DFT results

crystal  symmetry  system  method  remark  result  expt.
C10H12As2O8S2  P-1  -  AK13  doubtful  electron effective mass 2.86 m_e  -
Sr2IrO4  I4/mmm  at 15 GPa  DFT (PBEsol)  -  volume 13 Å³/atom  Sr2IrO4 (I41/acd) at ambient pressure: volume 13.89 Å³/atom (diffraction)
YPd5Ge2  Immm  -  DFT (r2SCAN)  -  density of states within about 0.2 eV of the Fermi level 0.401 states/eV per atom  -
CoNiSi2  Pmc21  -  DFT (r2SCAN)  doubtful  lattice constant a 3.117 Å  -
V2Al  Cmcm  -  HSEsol  -  lowest optical phonon at the zone centre (negative if imaginary) -87.00 cm⁻¹  -
C12H16Cl2CuN4O2  P-1  -  MACE-MPA-0 (machine-learned potential)  doubtful: it includes the strain energy of another functional's geometry  formation energy -0.3 eV/atom  -
ilmenite-type manganese metagermanate  R-3  -  DFT (PBEsol)  -  largest spin moment on one atom 4.279 μB  ordered moment 4.6 μB (for Mn, 4.2 K, time-of-flight neutron powder diffraction)
rhombohedral moly disulfide  -  -  HSE06+D3  -  lattice constant a 3.136 Å; lattice constant c 18.64 Å; density 5.024 g/cm³; mean distance to the nearest neighbour 2.381 Å; shortest distance from Mo to its first shell of neighbours 2.381 Å; longest distance from Mo to its first shell of neighbours 2.381 Å  a = 3.17, c = 18.38 Å (3-layer polytype), density 5.0098 g/cm³ (3R, single crystal)
VRh  P4/mmm  at 12 GPa  GW (G0W0@PBEsol)  -  density of states within about 0.2 eV of the Fermi level 0.969 states/eV per atom; mean Fermi velocity 4.621 10⁵ m/s  -
Ba3SrPd2O6  C2  -  mBEEF  -  electron effective mass 0.53 m_e  -
Pb2ZrSnO6  Pmm2  (001) biaxial strain, ε = -1%  SevenNet-l3i5+D3(BJ) (machine-learned potential)  -  volume 14 Å³/atom  -
NbWCo8  P4/m  -  WC  doubtful: it includes the strain energy of another functional's geometry  formation energy 0.0 eV/atom  -
ordered In0.6Ga0.4N  C2/m  -  PET-OMAD-S (machine-learned potential)  -  volume 11 Å³/atom  -
SrGeBr6  R-3m  -  SOGGA  doubtful  mean electronic relative permittivity 4.225; long-wavelength refractive index (mean over directions) 2.055  -
Nb2Mo3Se10  Cm  at 2 GPa  r2SCAN+D3(BJ)  -  calculated band gap 0.0 eV  -
CoPtRu2Si5  P3m1  -  OFR2  -  density of states within about 0.2 eV of the Fermi level 0.427 states/eV per atom  -
Ru3Al2Si  Cmmm  -  DFT (r2SCAN)  -  longest distance from Si to its first shell of neighbours 2.561 Å  -
monostrontium ruthenate  Imma  -  TASK  -  largest spin moment on one atom 1.472 μB  SrRuO3 (Pnma): ordered moment 1.4 μB (for Ru, neutron powder diffraction)
magnesium germanium diphosphide  I-42d  -  hybrid DFT (HSE06)  -  onset of strong absorption (10 per μm) 2.905 eV; reflectance at 589 nm 27.54 %; refractive index at 589 nm 3.209; extinction coefficient at 589 nm 0.000; refractive index at 193 nm 1.984; extinction coefficient at 193 nm 2.563  -
dhcp aluminium  -  (0001) biaxial strain, ε = +1.5%  PET-MAD-S 1.6 (machine-learned potential)  without LO-TO splitting  highest zone-center phonon 342 cm-1  -
HfNbO4  P-421m  -  mBEEF  -  calculated band gap 0.0 eV  -
SnPt3S4Se4  P3m1  at 0.5 GPa  rev-vdW-DF2  -  density of states within about 0.4 eV of the Fermi level 0.209 states/eV per atom  -
MnFe3In4  P4/mmm  -  MACE-MPA-0 (machine-learned potential)  -  shear modulus (Hill average) 31.50 GPa; Young's modulus (Hill average) 84.68 GPa; elastic constant C11 123.0 GPa; elastic constant C12 66.83 GPa; elastic constant C13 85.07 GPa; elastic constant C33 96.36 GPa  -
bismuth(III) fluoride  Cmcm  -  r2SCAN+rVV10  -  median energy of the optical transitions 8.454 eV  -
C5H5FIN  P21/m  -  mBJ  doubtful  hole mass (harmonic mean over directions) 3.295 m_e  -
MnP-type palladium monogermanide  -  -  DFT (PBEsol)  -  density of states within about 0.2 eV of the Fermi level 0.237 states/eV per atom; shear modulus (Hill average) 51.54 GPa; Young's modulus (Hill average) 138.3 GPa; Poisson's ratio (Hill average) 0.341; longitudinal speed of sound in a polycrystal 4.771 km/s; transverse speed of sound in a polycrystal 2.342 km/s  -
Cs6OSe2  P-3m1  at 1 GPa  DFT (PBEsol)  -  volume 35 Å³/atom  -
Sn3AsO4F3  R3  -  SevenNet-0 (machine-learned potential)  -  lowest optical phonon at the zone centre (negative if imaginary) 49.08 cm⁻¹  -
CaCu2Sn2  C2/m  -  SevenNet-0 (machine-learned potential)  -  shear modulus (Hill average) 14.08 GPa; Young's modulus (Hill average) 39.11 GPa; Poisson's ratio (Hill average) 0.388; longitudinal speed of sound in a polycrystal 3.525 km/s; transverse speed of sound in a polycrystal 1.506 km/s; elastic Debye temperature 181.8 K  -
InGaSSe  P3m1  -  rev-vdW-DF2  -  bulk modulus 28 GPa  -
Sn8Bi2AsP3  Pm  -  MACE-MPA-0 (machine-learned potential)  doubtful: it relaxed to a cell whose proportions differ from the given one's by over 8%  volume 26 Å³/atom  -
alpha-cristobalite silicon(IV) oxide  -  -  MACE-MPA-0 (machine-learned potential)  -  formation energy -3.0 eV/atom  formation enthalpy -908.3 kJ/mol, or -3.138 eV/atom (298 K)